Computed values

* delafossite AgInO2 [R-3m]: r²SCAN+rVV10 calculated smallest direct gap 1.492 eV; vs measured: smallest direct gap 3.0 eV (3-layer polytype, powder, diffuse reflectance)
* AsF₅ [No. 87], -0.5% biaxial strain in the (001) plane: HSE06@PBE calculated smallest direct gap 5.912 eV